Computed values

Task: estimate the HSE06@PBE result for KH2OBr3 (Pc, no. 7).
Answer: computed largest energy gap near the Fermi level 3.488 eV and computed E_LUMO − E_HOMO 3.488 eV

Task: estimate the PBEsol+D3 result for Ruddlesden-Popper Ba2PbO4 (I4/mmm).
Answer: computed largest energy gap near the Fermi level 1.213 eV and computed E_LUMO − E_HOMO 1.213 eV
Measurements on it find an optical gap of 1.45 eV (from a Tauc plot, at an unstated temperature, by diffuse reflectance, on a powder).

Task: estimate the PBEsol result for a neutral C-site vacancy in novgorodovaite (CaCH2O3Cl) (32-atom supercell, referenced to the pure elements).
Answer: formation energy 3.2 eV

Q: What does r2SCAN+rVV10 give for Si replacing Sb in antimony(III) telluride (R-3m, no. 166) (1 out of 14)?
A: The computed largest energy gap near the Fermi level is 0.266 eV and the computed E_LUMO − E_HOMO is 0.000 eV.
As measured, undoped Sb2Te3 (rhombohedral, R-3m) has a band gap of 0.3 eV.

Q: What does r2SCAN give for the (001) surface of rock-salt NbC (Fm-3m) (6.7 Å film)?
A: The specific surface energy is 1.5 J/m2.
As measured, NbC (Fm-3m) has a mean surface energy of 2.35 J/m².

Task: estimate the PBE result for ordered Ge2Sn0.5Si0.5N4 (R3m, no. 160).
Answer: formation energy per atom 0.1 eV per atom

Q: What does PBE give for WHfO4 (Cmmm, no. 65)?
A: The formation energy per atom is -2.4 eV per atom.

Q: What does revPBE give for a GeSi2N4(010) slab (P21/m, no. 11) (5.9 Å thick film) (remark: doubtful: it includes the strain energy of another functional's geometry)?
A: The specific surface energy is 2.1 J/m2.

Task: estimate the HSEsol result for a SOD-magnesia(001) slab (6.6 Å thick film).
Answer: computed minimum vertical band gap 1.655 eV
In experiments on bulk MgO (Fm-3m), the band gap is 7.6 eV.

Q: What does r2SCAN give for a rutile vanadium dioxide(001) slab (7.1 Å thick film)?
A: The total magnetic moment per atom is 0.2 μB per atom.

Task: estimate the GLLB-SC result for ordered MgSn0.5Ge0.5N2 (Pc, no. 7).
Answer: effective mass of electrons 0.25 m_0

Task: estimate the PBE result for Ga substituting for In in Li2InAlS4 (I-4) (1 in 4).
Answer: substitution energy E_sub -0.3 eV